{"compound": "YAlV2O8", "space_group": "I-4", "method": "SevenNet-0 (machine-learned potential)", "remark": "without LO-TO splitting", "ω_max(Γ) [cm-1]": 813}
{"compound": "MgZr₆Sn", "space_group": "P6̄m2", "method": "PET-OMAD-S (machine-learned potential)", "remark": "without LO-TO splitting", "ω_max(Γ) [cm-1]": 268}
{"compound": "InGa₃AlN₅", "space_group": "R3m", "system": "+1.6% biaxial strain in the (0001) plane, other dimensions held", "method": "PET-OMat-S (machine-learned potential)", "remark": "without LO-TO splitting", "ω_max(Γ) [cm-1]": 726}
{"compound": "Ga4Se3S", "space_group": "P63mc", "system": "+2.4% biaxial strain in the (0001) plane, other dimensions held", "method": "r²SCAN+D3(BJ)", "remark": "without LO-TO splitting", "ω_max(Γ) [cm-1]": 318, "observed": "unstrained Ga4Se3S (alloy, P-6m2): highest zone-centre phonon = 324.9 cm⁻¹ (300 K, Raman scattering)"}